Calculated properties

Formula  Symmetry  Case  Functional  Remark  Result  observed
Cr4WC4N  R-3m, #166  -  DFT-PBEsol  -  density of states within about 0.2 eV of the Fermi energy 0.799 states/eV per atom; spin polarization near the Fermi level 27.97 %; highest spin magnetic moment among all atomic sites 1.377 μ_B  -
Zr2CrAu  P4/mmm, #123  -  SCAN  -  density of states within about 0.2 eV of the Fermi energy 0.795 states/eV per atom; average electron speed at the Fermi level 3.628 10⁵ m/s  -
Au4AgCuAl2  R-3m, #166  sheared by +2.25% between the [11-20] and [1-100] axes  DFT (LDA)  -  density of states within about 0.2 eV of the Fermi energy 0.257 states/eV per atom  -
Hf3RhMn2Al3  P-62m, #189  -  DFT-PBEsol  -  density of states within about 0.2 eV of the Fermi energy 0.779 states/eV per atom; spin polarization near the Fermi level -8.58 %; G_VRH 46.91 GPa; aggregate Young's modulus Y (VRH) 125.5 GPa; elastic stiffness coefficient c11 196.2 GPa; elastic stiffness coefficient c12 94.91 GPa  -
Sb2RuFeO6  Cm  -3% uniaxial strain along [100]  DFT-PBEsol  -  density of states within about 0.2 eV of the Fermi energy 0.647 states/eV per atom; spin polarization near the Fermi level -37.62 %; highest spin magnetic moment among all atomic sites 3.664 μ_B; E_strained − E_unstrained 3.753 meV atom⁻¹; σ (uniaxial, tension positive) -3.013 GPa  -
WNi4  I4/m, #87  ε_biax = +1.5% in the (110) plane  OFR2  -  density of states within about 0.2 eV of the Fermi energy 0.960 states/eV per atom  -
LaRhSi2  Cmcm, #63  uniaxial strain ∥ [010]: +2%  DFT (LDA)  -  density of states within about 0.2 eV of the Fermi energy 0.560 states/eV per atom  -
NaCl-type lutetium monobismuthide  -  uniaxial strain ∥ [001]: -1%  rev-vdW-DF2  -  density of states within about 0.2 eV of the Fermi energy 0.149 states/eV per atom; E_strained − E_unstrained 1.290 meV atom⁻¹; σ (uniaxial, tension positive) -1.449 GPa  -
Zr3NbC2N2  R-3m, #166  -  DFT (r2SCAN)  -  density of states within about 0.2 eV of the Fermi energy 0.299 states/eV per atom  -
NbSSe  R3m, #160  -  optB86b-vdW  -  density of states within about 0.2 eV of the Fermi energy 1.001 states/eV per atom  -
La3Fe2Ge2  Immm, #71  -  DFT (r2SCAN)  -  density of states within about 0.2 eV of the Fermi energy 0.755 states/eV per atom  -
Au4Si  P4/nmm, #129  -  GAM  -  density of states within about 0.2 eV of the Fermi energy 0.342 states/eV per atom  -
Pb2SiC  R3m, #160  pressure: 1.5 GPa  hybrid DFT (HSE06)  -  density of states within about 0.2 eV of the Fermi energy 0.234 states/eV per atom  -
Ba2Pt2Pd2Sb3  I-4m2, #119  -  DFT (r2SCAN)  -  density of states within about 0.2 eV of the Fermi energy 0.377 states/eV per atom; G_VRH 30.10 GPa; aggregate Young's modulus Y (VRH) 80.39 GPa; elastic stiffness coefficient c11 118.3 GPa; elastic stiffness coefficient c12 51.31 GPa; elastic stiffness coefficient c13 65.86 GPa  -
D019 Fe3Ga  P63/mmc, #194  parallel spin alignment  PBEsol+SOC  -  density of states within about 0.2 eV of the Fermi energy 0.741 states/eV per atom; highest spin magnetic moment among all atomic sites 2.148 μ_B; maximum on-site orbital magnetic moment (absolute value) 0.051 μ_B  Fe3Ga (Fm-3m): ordered moment 2.5 μB (for Fe)
CoNi2Si3  P4/mmm  -  LAK  -  density of states within about 0.2 eV of the Fermi energy 0.391 states/eV per atom  -
PdCo3SiGe3  Cm, #8  ε_biax = -0.8% in the (100) plane  DFT-PBEsol  -  density of states within about 0.2 eV of the Fermi energy 0.531 states/eV per atom; E_strained − E_unstrained 1.083 meV atom⁻¹; ⟨σ_∥⟩ (tension positive) -1.727 GPa  -
Fe2Rh3Pt2Ni  Pmm2  -  DFT (LDA)  doubtful  density of states within about 0.2 eV of the Fermi energy 1.527 states/eV per atom  -
CrAg3Se4  P-43m, #215  -  DFT (r2SCAN)  -  density of states within about 0.2 eV of the Fermi energy 0.497 states/eV per atom; spin polarization near the Fermi level 46.98 %; highest spin magnetic moment among all atomic sites 2.024 μ_B  -
Au5SnAs2  Immm, #71  -  hybrid DFT (HSE06)  -  density of states within about 0.2 eV of the Fermi energy 0.284 states/eV per atom  -
Cd4HgSeTe4  I4mm, #107  -  hybrid DFT (HSE06)  -  density of states within about 0.2 eV of the Fermi energy 0.270 states/eV per atom  -
Mn3CoNi4  P4/mmm, #123  ε_biax = +1.5% in the (001) plane  DFT-PBEsol  -  density of states within about 0.2 eV of the Fermi energy 1.359 states/eV per atom; spin polarization near the Fermi level 12.60 %; highest spin magnetic moment among all atomic sites 1.865 μ_B; ⟨σ_∥⟩ (tension positive) 3.592 GPa  -
Nb3Mo2Cu2  R3m  -  DFT (r2SCAN)  doubtful: the average over energy may be far from the value at the Fermi level itself, and can even change the other way  density of states within about 0.2 eV of the Fermi energy 1.044 states/eV per atom  -
Ag3In  I4/mmm  -0.8% uniaxial strain along [001]  mBEEF  -  density of states within about 0.2 eV of the Fermi energy 0.274 states/eV per atom; average electron speed at the Fermi level 13.59 10⁵ m/s; E_strained − E_unstrained 0.105 meV atom⁻¹; σ (uniaxial, tension positive) -0.267 GPa  -
titanium sesquisulfide (Ti2S3)  R-3, #148  -  hybrid DFT (HSE06)  -  density of states within about 0.2 eV of the Fermi energy 0.336 states/eV per atom  -
MgLaPt2Al2  P-3m1, #164  -  SCAN+rVV10  -  density of states within about 0.2 eV of the Fermi energy 0.502 states/eV per atom  -
Nb2Mo2CN3  P3m1, #156  -  optB88-vdW  -  density of states within about 0.2 eV of the Fermi energy 0.427 states/eV per atom  -
WIrCoCu  F-43m, #216  -  DFT-PBEsol  -  density of states within about 0.2 eV of the Fermi energy 0.592 states/eV per atom; average electron speed at the Fermi level 2.680 10⁵ m/s; spin polarization near the Fermi level 53.63 %; highest spin magnetic moment among all atomic sites 0.933 μ_B  -
CaRuC  P4/nmm, #129  using the CaFeC cell parameters  hybrid DFT (HSE06)  -  density of states within about 0.2 eV of the Fermi energy 0.432 states/eV per atom  -
RuCuAl4  C2/m  -  r²SCAN+rVV10  -  density of states within about 0.2 eV of the Fermi energy 0.204 states/eV per atom  -
La2Rh4FeP3  P-4m2, #115  -  DFT (r2SCAN)  -  density of states within about 0.2 eV of the Fermi energy 0.531 states/eV per atom; spin polarization near the Fermi level -23.93 %; G_VRH 67.26 GPa; aggregate Young's modulus Y (VRH) 176.9 GPa; elastic stiffness coefficient c11 237.8 GPa; elastic stiffness coefficient c12 105.3 GPa  -
Ti2SiPTe2  P-4m2  -  r²SCAN+rVV10  -  density of states within about 0.2 eV of the Fermi energy 0.308 states/eV per atom  -